Computed values

Calculations on Hf2Pt2SSe7 [P3m1] with PBE+D3(BJ) yield a crystallographic density Dx of 8.308 g/cm^3, an average nearest-neighbor distance ⟨dNN⟩ of 2.572 Å, a unit cell dimension a of 3.707 Å, a lattice constant c of 22.38 Å and a ⟨d⟩ from the Hf site to its 6 NNs of 2.644 Å.
With DFT-PBEsol, we obtain for SnCN2H5Cl3 [Amm2] a crystallographic density Dx of 2.366 g/cm^3, an average nearest-neighbor distance ⟨dNN⟩ of 1.547 Å, a unit cell dimension a of 5.950 Å, a unit-cell parameter b of 8.288 Å, a lattice constant c of 7.689 Å and a mean first-shell distance ⟨R⟩ for the Cl site of 2.804 Å.
When MnRu2Ge (Fm-3m) is measured, a = 5.985 Å (powder). Calculations on Heusler MnRu2Ge with DFT-PBE yield a crystallographic density Dx of 10.14 g/cm^3, an average nearest-neighbor distance ⟨dNN⟩ of 2.598 Å, a unit cell dimension a of 6.000 Å and a ⟨d⟩ from the Ru site to its 8 NNs of 2.598 Å.
Calculations on Al3NPAs [P3m1] with DFT (LDA) yield a crystallographic density Dx of 3.222 g/cm^3, an average nearest-neighbor distance ⟨dNN⟩ of 2.146 Å, a unit cell dimension a of 3.630 Å, a lattice constant c of 9.074 Å and a mean first-shell distance ⟨R⟩ for the Al site of 2.232 Å.
With DFT-PBE, we obtain for CsCl-type MnZn (-3.6% (001) biaxial strain) a crystallographic density Dx of 7.209 g/cm^3, an average nearest-neighbor distance ⟨dNN⟩ of 2.628 Å, a shortest Zn–neighbor distance in the first coordination shell of 2.628 Å, a longest Zn bond length in the first coordination shell of 2.628 Å and a strain perpendicular to the (001) plane of 7.696 %.
With PBE+D3(BJ), we obtain for Ti5S2Se8 [P-3m1] a crystallographic density Dx of 5.191 g/cm^3, an average nearest-neighbor distance ⟨dNN⟩ of 2.505 Å, a unit cell dimension a of 3.456 Å, a lattice constant c of 28.91 Å and a ⟨d⟩ from the Ti site to its 6 NNs of 2.515 Å.
Calculations on Fe2Co3Pt3 [P-4m2] with DFT-PBEsol yield a crystallographic density Dx of 14.34 g/cm^3, an average nearest-neighbor distance ⟨dNN⟩ of 2.574 Å, a unit cell dimension a of 3.700 Å, a lattice constant c of 7.389 Å and a ⟨d⟩ from the Pt site to its 12 NNs of 2.627 Å.
Calculations on RuVO4 [Cmmm] with DFT-PBE yield a crystallographic density Dx of 5.838 g/cm^3, an average nearest-neighbor distance ⟨dNN⟩ of 1.923 Å, a unit cell dimension a of 6.580 Å, a unit-cell parameter b of 6.673 Å, a lattice constant c of 2.799 Å and a ⟨d⟩ from the Ru site to its 6 NNs of 1.996 Å.
With DFT-r2SCAN, we obtain for BaTaPO2 [P4/mmm] a crystallographic density Dx of 7.360 g/cm^3, an average nearest-neighbor distance ⟨dNN⟩ of 2.337 Å, a unit cell dimension a of 4.176 Å, a lattice constant c of 4.933 Å and a ⟨d⟩ from the P site to its 2 NNs of 2.466 Å.
With DFT-PBE, we obtain for NbHfO4 [Cmmm] a crystallographic density Dx of 7.437 g/cm^3, an average nearest-neighbor distance ⟨dNN⟩ of 2.068 Å, a unit cell dimension a of 6.857 Å, a unit-cell parameter b of 6.985 Å, a lattice constant c of 3.127 Å and a ⟨d⟩ from the Hf site to its 6 NNs of 2.093 Å.
Calculations on W2S3Se [P3m1] with rev-vdW-DF2 yield a crystallographic density Dx of 8.199 g/cm^3, an average nearest-neighbor distance ⟨dNN⟩ of 2.452 Å, a unit cell dimension a of 3.209 Å, a lattice constant c of 24.66 Å and a ⟨d⟩ from the W site to its 6 NNs of 2.464 Å.
With DFT-PBEsol, we obtain for Cd2Mg6S7Se [Cm] a crystallographic density Dx of 2.974 g/cm^3, an average nearest-neighbor distance ⟨dNN⟩ of 2.463 Å, a unit cell dimension a of 27.10 Å, a unit-cell parameter b of 4.075 Å, a lattice constant c of 7.058 Å and a cell angle beta (conventional cell) of 105.1 deg.